DFT results

## Zr5Sn3 [P63/mcm]
PBE+D3 results
enthalpy of formation: -0.62 eV/atom
lab value: formation enthalpy -570 kJ/mol